First-principles data

YGaSe3 (space group P3m1, No. 156) by PBE+D3(BJ) => volume 26.1 Å³/atom
InGaO3 (space group R32, No. 155) by PBEsol+D3(BJ) => volume 11.0 Å³/atom; vs measured: InGaO3 (P63/mmc): volume = 11.42 Å³/atom (diffraction)
ordered Si1.5Ge1.5N4 (space group C2, No. 5) by PBEsol => volume 10.4 Å³/atom
Ba3Si6N2O12 (space group P-3, No. 147) by MACE-MPA-0+D3(BJ) (machine-learned potential) => volume 14.0 Å³/atom
Al4Ni3Ag (space group R-3m) by SevenNet-0 (machine-learned potential) => volume 13.9 Å³/atom
CoAgAl (space group I4mm, No. 107) by PBE => volume 14.0 Å³/atom
NaMgF3 (space group Pnma, No. 62) by SevenNet-l3i5 (machine-learned potential) => volume 11.7 Å³/atom; vs measured: volume = 11.29 Å³/atom (diffraction)
zinc-blende AgI by PBEsol => volume 33.5 Å³/atom; vs measured: volume = 34.31 Å³/atom (diffraction)
Bi3AsAl4O12 (space group R3m, No. 160) by MACE-MPA-0 (machine-learned potential) => volume 11.8 Å³/atom
In2AlP2Sb (space group Imm2, No. 44) by MACE-MPA-0 (machine-learned potential) => volume 27.3 Å³/atom
Cs2Na2SiO4 (space group P-1, No. 2) by MACE-MPA-0 (machine-learned potential) => volume 19.4 Å³/atom
ordered Ba0.5Ca0.5SnO3 (space group Fm-3m, No. 225) by PBEsol => volume 13.5 Å³/atom
YPtSn (space group F-43m) by SCAN => volume 23.7 Å³/atom
B27-TiB by PBEsol => volume 10.4 Å³/atom; vs measured: volume = 10.67 Å³/atom (diffraction)
Mg3Cd5S8 (space group Pm) by LDA => volume 23.2 Å³/atom
LiH (space group Fm-3m) by PBE => volume 8.1 Å³/atom; vs measured: volume = 8.45 Å³/atom (diffraction)
MgCd4HgS6 (space group Cm, No. 8) by r2SCAN => volume 25.1 Å³/atom
zinc-blende Si0.5Ge0.5 by r2SCAN => volume 21.3 Å³/atom
Si2CN4 (space group Aea2, No. 41) by non-SCC DFTB (tight binding) => volume 11.8 Å³/atom
Ba2Ag2PBi (space group P-6m2, No. 187) by PBEsol => volume 28.7 Å³/atom
LaRh3B2 (space group P6/mmm, No. 191) by r2SCAN => volume 13.6 Å³/atom; vs measured: volume = 13.63 Å³/atom (diffraction)
ordered Mg0.5Zn0.5O (space group Cmmm, No. 65) by PBEsol+U => volume 12.4 Å³/atom
BiSbS3 (space group Cm, No. 8) by PBE+D3(BJ) => volume 24.2 Å³/atom
kieserite-type ZnH2SeO5 by MACE-MPA-0 (machine-learned potential) => volume 11.4 Å³/atom
Mo by PBEsol => volume 15.4 Å³/atom; vs measured: volume = 15.59 Å³/atom (diffraction)
ordered Sr0.25Ca0.25Ba0.5ZrO3 (space group I4/mmm, No. 139) by PBEsol => volume 14.3 Å³/atom
SiGe2N4 (space group P21/m) by PBEsol => volume 11.7 Å³/atom
HfPt2Se2S3Te (space group Cm) by optB88-vdW => volume 23.2 Å³/atom
zinc-blende InSb (space group F-43m) by SevenNet-0 (machine-learned potential) => volume 36.5 Å³/atom; vs measured: volume = 33.85 Å³/atom (diffraction)
CaMgCr4O8 (space group F-43m, No. 216) by rigid-ion Morse (force field) (remark: not the ground state) => volume 11.4 Å³/atom
Sn2Sb2Se5 (space group Cm, No. 8) by WC => volume 28.3 Å³/atom
BaSn3 (space group P63/mmc, No. 194) by PBEsol => volume 30.5 Å³/atom; vs measured: volume = 30.93 Å³/atom (120 K, diffraction)